DFT results

CaZnO2 (P3m1)
functional: PBE
low-frequency dielectric constant: 10.8

tellurium dioxide (TeO2) (P2_12_12_1)
functional: PBEsol
volume: 14.9 Å3/atom
measured: volume = 15.23 Å³/atom (diffraction)

Sc2InB2N5 (Immm)
functional: PET-MAD-S 1.6 (machine-learned potential)
lowest optical phonon frequency at Γ (imaginary shown as negative): -614.1 cm-1

ordered MoS0.5Se1.5 (P3m1)
functional: GW (G0W0@PBE)
calculated VBM–CBM gap: 0.96 eV

metacinnabar (mercury sulfide)
functional: HSE06
calculated lowest direct band-gap energy E_dir: 0.375 eV
measured: HgS (F-43m): optical gap = 0.54 eV (film, absorption edge from transmission and reflection)

Zn6CN2Te (Pmn2_1), +3.6% biaxial strain in the (100) plane
functional: PBE
m_e*: 0.13 m0

PZT 50/50 (Pb2ZrTiO6) (P4mm)
functional: PBE
m_e*: 0.92 m0

β-quartz silica, +4.5% uniaxial strain along [1-100]
functional: r²SCAN
average transverse strain: -1.473 %